crystal & space group & system & functional & remark & result & experimental value \\
\hline
LiPaO$_{3}$ & Cmcm & - & r2SCAN & - & mean atomic volume 11.5 Å³/atom & - \\
samarium disulfide & C2/m & - & r2SCAN & 4f moments left out & net spin moment 0.00 μB per atom & - \\
SrSbSe$_{2}$F & Pca2$_{1}$ & - & r2SCAN+rVV10 & - & enthalpy of formation -1.93 eV atom⁻¹ & - \\
Pt$_{13}$As$_{2}$S$_{24}$ & C2/m & - & r2SCAN & - & crystallographic density D$_{x}$ 7.26 g cm⁻³; formation energy with respect to competing phases 18 meV/atom; cohesive energy per atom 4.30 eV atom⁻¹ & - \\
MnV$_{5}$O$_{12}$ & Pm & - & r2SCANh & - & mean atomic volume 9.6 Å³/atom & - \\
Tc$_{3}$Ge & P6$_{3}$/mmc & - & r2SCAN, with independent particles & - & optical constant k of the film at 193 nm 2.61; film refractive index at 193 nm 1.53; layer thickness d (OD = 3, λ = 193 nm) 41 nm & - \\
Gd6CoTe2 & P-62m & - & r2SCAN & - & net spin moment 5.18 μB per atom & - \\
ThTeS & R3m & - & HSE06+D3 & - & enthalpy of formation -1.75 eV atom⁻¹ & - \\
Bi2Sn2TeS4 & P-3m1 & - & HSE06+D3 & - & mean atomic volume 25.5 Å³/atom & - \\
MnBe3 & Pm-3m & - & PBEsol & - & net spin moment 0.23 μB per atom & - \\
ZnInOF$_{3}$ & Amm2 & - & HSE06 & - & calculated VBM–CBM gap 3.89 eV & - \\
beryllium carbonate & P4$_{1}$22 & - & r2SCAN & - & bulk modulus 80 GPa & - \\
Li$_{3}$CuO$_{2}$F$_{2}$ & C2/m & - & HSE06 & - & calculated VBM–CBM gap 2.54 eV & - \\
Ba2BiF2 & I4/mmm & - & G₀W₀@r2SCAN & - & band narrowing at E$_{F}$ from r2SCAN to G0W0 -1 %; G0W0 occupied bandwidth (r2SCAN starting point) 2.21 eV; quasiparticle renormalization factor Z at E$_{F}$ from G₀W₀ on top of r²SCAN 0.66 & - \\
CoFeAu$_{2}$O$_{4}$ & R-3m & - & r2SCAN+U & - & bulk modulus 172 GPa & - \\
KSbS$_{2}$ & C2/c & - & r2SCAN & - & calculated VBM–CBM gap 1.83 eV & band gap 1.67 eV (polycrystal, 300 K, database entry flagged as not calculated) \\
PtAu$_{4}$H & R-3m & (0001) face & r2SCAN+D4 & - & surface energy σ 0.29 J m⁻² & - \\
NbSi2N4 & P63/mmc & - & r2SCAN & - & crystallographic density D$_{x}$ 4.50 g cm⁻³; formation energy with respect to competing phases 108 meV/atom; cohesive energy per atom 6.14 eV atom⁻¹ & - \\
InZrI3 & P-31m & - & r2SCAN+rVV10 & - & mean atomic volume 39.4 Å³/atom & - \\
CaLaAgSeS$_{2}$ & Imm2 & - & r2SCAN with the gap of HSE06, with independent particles & - & optical constant k of the film at 248 nm 1.41; film refractive index at 248 nm 2.65 & - \\
Zn2VO4 & Imma & - & r2SCAN+U & - & net spin moment 0.00 μB per atom & - \\
Ca$_{3}$Ni$_{2}$Ga$_{3}$ & Cmcm & (010) face, no spin & r2SCAN & - & surface energy σ 0.62 J m⁻² & - \\
CsIn2SbAs & Pnma & (011) surface & r2SCAN+rVV10 & - & surface energy σ 0.44 J m⁻² & - \\
Ru$_{2}$ZrGe & Fm-3m & - & r2SCAN+rVV10 & - & G-modulus 110 GPa; Young's modulus E 284 GPa & - \\